PBE+D3(BJ) run on ordered Ga0.5Al0.5As0.5Sb0.5 [P3m1], (11-20) face, thickness t = 6.3 Å finished: VBM depth below vacuum = 4.93 eV
PBE run on ordered Ba0.25Sr0.75SnO3 [P-42m] finished: density ρ = 6.354 g cm⁻³, average nearest-neighbor distance = 2.197 angstrom, unit cell dimension a = 5.776 angstrom, c-axis length = 8.358 angstrom, average distance from Sr to its 8 nearest neighbors = 2.758 angstrom, average distance from Ba to its 8 nearest neighbors = 2.806 angstrom
PBEsol run on Fe3Co2Ni [P4/mmm], (110) face, thickness t = 8.0 Å finished: average nearest-neighbor distance = 2.382 angstrom, film thickness (nucleus to nucleus) = 6.270 angstrom, shortest interatomic contact = 2.340 angstrom
MACE-MPA-0+D3(BJ) (machine-learned potential) run on Bi3SbSeSTe4, sheet finished: mixing energy relative to isostructural Bi3SbSe2Te4 and Bi3SbS2Te4 sheets = 0.927 meV per atom
PBEsol run on beta-Co, (001) face, thickness t = 12.1 Å finished: work function φ = 4.81 eV; vs expt.: Co (fcc, Fm-3m): work function 5 eV
PBE run on TaB2 [Cmmm] finished: mean atomic volume = 9.2 Å3/atom; vs expt.: TaB2 (P6/mmm): volume 8.81 Å³/atom (diffraction)
PBE run on Pd3Li [Pm-3m], Pb substituting for Li, 1 in 8 finished: electronic DOS in a window of about ±0.4 eV centered on the Fermi energy = 0.856 states/eV per atom
GLLB-SC run on Hf3GeSi2N8 [Pm] finished: calculated band gap = 3.95 eV
PBE run on InGaNSb [P3m1], (11-20) face, thickness t = 5.8 Å (remark: doubtful: so small a gap may close between the k-points) finished: calculated band gap = 0.03 eV
HSE06@PBE run on β-CsCl finished: calculated lowest direct bandgap = 6.372 eV; vs expt.: CsCl (Pm-3m): band gap 8.3 eV
PBE run on ZrPtSi2 [Pmc2_1] finished: electronic DOS in a window of about ±0.2 eV centered on the Fermi energy = 0.495 states/eV per atom
PBEsol run on CdZn2O3 [Imm2], Cu on the Zn site (Cu(Zn)), 1/10 substitution finished: unit cell dimension a = 3.343 angstrom, b-axis lattice constant = 10.12 angstrom, c-axis length = 4.607 angstrom, mean distance between the dopant and its 4 nearest neighbours = 1.962 angstrom, ΔV_atom/V_atom = -0.344 %
LDA run on ScZn2 [I4_1/amd], (001) face, thickness t = 17.7 Å (remark: doubtful: it includes the strain energy of another functional's geometry) finished: surface energy = 1.20 J m⁻²
revPBE+D3(BJ) run on ordered Ge0.5Si0.5O2 [P-42_1m], (100) face, thickness t = 4.3 Å finished: VBM depth below vacuum = 8.52 eV
MACE-MPA-0 (machine-learned potential) run on In10Al2AsPSb10 [P1] finished: longitudinal wave speed cL in a polycrystal = 3.636 km s⁻¹, transverse acoustic velocity vT in polycrystalline form = 1.891 km s⁻¹, ΘD (elastic) = 195.3 K
HSE06 run on CrPS4 [C2/m], nanosheet, thickness of 2 layers finished: calculated band gap = 2.10 eV; vs expt.: bulk CrPS4 (C2/m): optical gap 1.4 eV (optical absorption edge)
PBE+D3(BJ) run on ordered K0.75Rb0.25NaTe [P-43m] (remark: doubtful) finished: hole eff. mass (directional harmonic avg.) = 8.657 m₀
PBEsol run on SrCaHfRuO6 [I-4] (remark: doubtful: the cell and its end members may not have kept one structure) finished: E_mix (ref. Sr2HfRuO6 and Ca2HfRuO6, both I4/m) = 4.479 meV per atom
r²SCAN run on Bi4Sb2S9, nanosheet finished: calculated band gap = 0.95 eV
r²SCAN run on TiSn3O8 [C222], neutral F interstitial defect (F(i)), pure-element reservoirs, 36-atom supercell (remark: doubtful: it includes the strain energy of another functional's geometry) finished: formation energy = 0.00 eV
revPBE run on Mg2CdO3 [Immm], (010) face, thickness t = 6.7 Å finished: VBM depth below vacuum = 4.74 eV
PBE run on GeI2, neutral I-on-Ge antisite in a sheet, 36-atom cell finished: net μ_spin per cell = 3 Bohr magnetons, largest local spin magnetic moment μ_spin = 0.680 Bohr magnetons
PBE run on Ni2Cu3Al5 [P4/mmm] finished: wavenumber of the lowest-lying optical phonon at the Brillouin zone centre (negative if imaginary) = 85.55 cm^-1
PBEsol run on LaCuO3 [R-3c], (11-20) face, thickness t = 8.2 Å finished: average nearest-neighbor distance = 1.972 angstrom, film thickness (nucleus to nucleus) = 7.568 angstrom, shortest interatomic contact = 1.834 angstrom
PBE run on LaYO3 [P3m1], (11-20) face, thickness t = 5.7 Å finished: VBM depth below vacuum = 3.83 eV
MACE-MPA-0+D3(BJ) (machine-learned potential) run on Sn4S3O5 [P1] finished: formation energy per atom = -1.18 eV atom⁻¹
PBEsol run on ordered RbAl0.25Ga0.75O2 [P-4m2] finished: formation energy per atom = -1.98 eV atom⁻¹
LDA run on ordered Hg0.5Zn0.5S [P3m1], In on the Hg site (In(Hg)) (site 2 of 3), 1/9 substitution (remark: doubtful: it includes the strain energy of another functional's geometry) finished: ΔE_sub = 0.00 eV
PBE+D3 run on ordered SnS1.5Se0.5 [R-3m], Sb on the Sn site (Sb(Sn)) (next to 6 S), doped with 6.25% antimony finished: calculated ε(lowest unoccupied) − ε(highest occupied) = 0.000 eV
SCAN run on rock-salt PbSe [Fm-3m], (110) surface, 11.0 Å film finished: CBM depth below vacuum = 4.40 eV; vs expt.: PbSe (Fm-3m): electron affinity 4.2 eV
PBE run on Pt2CdSn [P-6m2] finished: electronic DOS in a window of about ±0.4 eV centered on the Fermi energy = 0.351 states/eV per atom
PET-OMat-S (machine-learned potential) run on Ta2WPtSiGe3 [Pm] finished: B0 = 164 GPa